DFT results

Os2B in P63/mmc / PBEsol / shear modulus: 218 GPa / Young's modulus: 550 GPa
SrYMgFeO6 in Pc / r2SCAN+U / shear modulus: 84 GPa / Young's modulus: 213 GPa
sodium monosulfide (Na2S) in P63/mmc / HSE06+D3 / volume: 21.7 Å³ per atom [lab value: Na2S (Fm-3m): volume 23.39 Å³/atom (diffraction)]
ZnGaSnAs3 in C2221 / Slack's formula on r2SCAN+rVV10's elastic constants / lattice thermal conductivity at 300 K by Slack's formula: 5.5 W/(m K)
HgVO3 in P-1, carriers: holes / HSE06 with spin-orbit coupling where it matters, averaged at 300 K, over all directions / mean hole mass in HSE06: 0.88 mₑ
ScW2C3 in Immm / r2SCAN / volume: 10.7 Å³ per atom
indium(II) oxide (InO) in Pnnm / r2SCAN / net moment: 0.00 μB per atom
2H-CuAlO2 in P63/mmc / HSE06 / calculated least direct gap: 3.93 eV
PaTcGe in Pnma / r2SCAN / volume: 18.8 Å³ per atom
cubic perovskite caesium magnesium fluoride / HSE06 / lowest optical vibration at Γ: 149 cm⁻¹ / highest vibration at Γ, without the longitudinal shift: 298 cm⁻¹
ordered BeTe0.5Se0.5 in Pna21, (320) slab / r2SCAN / ionization potential: 5.89 eV
NaCaTmS3 in C2/m / r2SCAN+rVV10 (remark: 4f moments left out) / net moment: 0.00 μB per atom